PET-MAD-S 1.6 (machine-learned potential) run on Co3NiSi4 [R3] finished: volume = 10.6 Å³/atom
PBEsol run on ordered Na0.5Li0.5NbS3 [R32, No. 155] finished: volume = 19.8 Å³/atom
LDA run on LaAsO4 [I4_1/amd, No. 141] finished: volume = 14.5 Å³/atom
r2SCAN run on InBr [Cmcm] finished: volume = 32.6 Å³/atom; vs experimental value: volume = 32.67 Å³/atom (diffraction)